Calculated properties

As measured, SbNbO4 (Pna21) at ambient pressure has a volume of 13.47 Å³/atom (diffraction). When SbNbO4 (Cmmm) (at p = 12 GPa) is calculated with PET-OMat-S (machine-learned potential), the volume is 12.8 Å³ per atom. When Bi2RuFeO6 (R3) (-0.8% biaxial strain in the (0001) plane) is calculated with DFT (PBE), the strain normal to the (0001) plane is 1.242 %. We ran DFT (PBE) on ordered Hf0.5Zr0.5C (R-3m) (under biaxial strain of -1% in the (0001) plane) and found that its density of states within about 0.2 eV of the Fermi level is 0.147 states/eV per atom, its energy relative to the unstrained cell is 4.254 meV/atom and its mean in-plane stress, positive in tension is -5.452 GPa. When Li3PS2Se2 (P2_1) is calculated with DFT (PBE), the formation energy is -0.84 eV per atom. When unstrained AlN (wurtzite, P63mc) is measured, the band gap is 5.9 eV (300 K). We ran HSE06@PBE on aluminum nitride (AlN) (under +1.2% shear between [0001] and [11-20]) and found that its calculated band gap is 5.61 eV. When ordered Cs0.5Na1.5S (C2/m) is calculated with r2SCAN meta-GGA, the formation energy is -1.22 eV per atom. When ordered Sn0.4Ge0.6 (Cm) (under biaxial strain of +0.75% in the (001) plane) is calculated with DFT (PBEsol), the density of states within about 0.2 eV of the Fermi level is 0.056 states/eV per atom, the energy relative to the unstrained cell is 0.869 meV/atom and the mean in-plane stress, positive in tension is 0.756 GPa. When bcc tantalum (under biaxial strain of +4.5% in the (110) plane) is calculated with spline MEAM (force field), the energy relative to the unstrained cell is 64.47 meV/atom and the mean in-plane stress, positive in tension is 11.30 GPa. Experiment gives unstrained Se (P3121) a = 4.366, c = 4.954 Å (diffraction). Experiment gives unstrained Se (hexagonal, P3121) a density of 4.8 g/cm³ (300 K). When trigonal selenium (-0.8% [11-20] uniaxial strain) is calculated with PBE+D3(BJ), the lattice constant a is 4.058 Å, the lattice constant c is 5.144 Å, the density is 5.391 g/cm³, the mean distance to the nearest neighbour is 2.445 Å, the shortest distance from Se to its first shell of neighbours is 2.445 Å and the longest distance from Se to its first shell of neighbours is 2.447 Å. We ran MACE-MPA-0 (machine-learned potential) on Ru5GeSi2 (P2/m) and found that its bulk modulus is 276 GPa. We ran r2SCAN meta-GGA on VTaC2 (P-6m2) (at p = 3 GPa) and found that its density of states at the Fermi level is 0.402 states/eV per atom and its mean Fermi velocity is 4.451 10⁵ m/s. Experimentally, Fe (α, Im-3m) has a density of 7.87 g/cm³. When iron (Fe) (I4/mmm) is calculated with DFT (PBE), the lattice constant a is 2.421 Å, the lattice constant c is 3.682 Å, the density is 8.595 g/cm³ and the mean distance to the nearest neighbour is 2.421 Å. We ran DFT (PBEsol) on a 2D sheet of TaSSe (ε_biax = +1% in plane) (remark: doubtful) and found that its work function is 5.78 eV. We ran r²SCAN+rVV10 on Ga4In4SSe7 (P3m1) (remark: doubtful: it includes the strain energy of another functional's geometry) and found that its formation energy is -0.65 eV per atom. We ran DFT (PBE) on Co2Ag2AlAs (P3m1) and found that its formation energy is 0.07 eV per atom. We ran DFT (PBE) on ZnNaAs (P4/nmm) (under biaxial strain of +2.25% in the (001) plane) (remark: without LO-TO splitting) and found that its highest zone-center phonon is 210 cm⁻¹. When VNaKF6 (F-43m) is calculated with PBE+U, the volume is 16.3 Å³ per atom. We ran HSE06 hybrid DFT on a 2D sheet of Ge2SbScSe5 (ε_biax = +2% in plane) (remark: doubtful) and found that its ionization energy is 5.26 eV. Experiment gives GaN (P63mc) a highest zone-centre phonon of 692 cm⁻¹ (300 K, inelastic x-ray scattering). We ran revPBE on wurtzite GaN (P63mc) (remark: without LO-TO splitting) and found that its highest zone-center phonon is 643 cm⁻¹. When Ge2As2Te5 (P-3m1) (+4.5% biaxial strain in the (0001) plane, other dimensions held) is calculated with rev-vdW-DF2, the energy relative to the unstrained cell is 36.42 meV/atom and the mean in-plane stress, positive in tension is 4.222 GPa. We ran DFT (PBEsol) on a 2D sheet of BiSbSe3 (ε_biax = +2.4% in plane) and found that its ionization energy is 5.76 eV. When AlB3N4 (Imm2) is calculated with GFN1-xTB (tight binding), the calculated smallest direct gap is 1.694 eV. We ran MS2 on TaRu (P4/mmm) and found that its density of states within about 0.2 eV of the Fermi level is 0.993 states/eV per atom and its mean Fermi velocity is 4.910 10⁵ m/s. When lithium aluminum telluride (LiAlTe2) (R3m) is calculated with rev-vdW-DF2, the volume is 30.0 Å³ per atom. We ran DFT (PBE) on thallium fluoride (TlF) (Pm-3m) and found that its electron effective mass is 0.24 electron masses. We ran DFT (PBEsol) on Zr2HfO6 (I4/mmm) and found that its lattice constant a is 3.572 Å, its lattice constant c is 15.15 Å, its density is 7.849 g/cm³, its mean distance to the nearest neighbour is 2.184 Å, its shortest distance from Zr to its first shell of neighbours is 2.190 Å and its longest distance from Zr to its first shell of neighbours is 2.192 Å. In experiments on La2O2Se (P-3m1), a = 4.07, c = 7.124 Å (hexagonal La2O3 type). When La2O2Se (P-3m1) is calculated with DFT (PBEsol), the lattice constant a is 4.046 Å, the lattice constant c is 7.093 Å, the density is 6.421 g/cm³, the mean distance to the nearest neighbour is 2.531 Å, the shortest distance from Se to its first shell of neighbours is 3.102 Å and the longest distance from Se to its first shell of neighbours is 3.102 Å. When SnNi2Hf2 (P4/mbm) (uniaxial strain ∥ [001]: +1%, transverse dimensions constant) is calculated with DFT (PBE), the mean distance to the nearest neighbour is 2.645 Å, the shortest distance from Ni to its first shell of neighbours is 2.519 Å and the longest distance from Ni to its first shell of neighbours is 2.796 Å. When β-cesium lead iodide is calculated with PET-MAD-S 1.6 (machine-learned potential), the energy relative to the Pm-3m structure is -22.50 meV/atom. When In3SrNaP4 (P-43m) is calculated with RPBE+D3, the volume is 28.1 Å³ per atom. We ran DFT (PBE) on NaNbO2 (P-3m1) and found that its density of states within about 0.4 eV of the Fermi level is 0.477 states/eV per atom and its energy relative to the P63/mmc order is 575.5 meV/atom. We ran DFT (PBEsol) on KLaHfTiO6 (F-43m) (at 8 GPa) and found that its electron effective mass is 0.57 electron masses.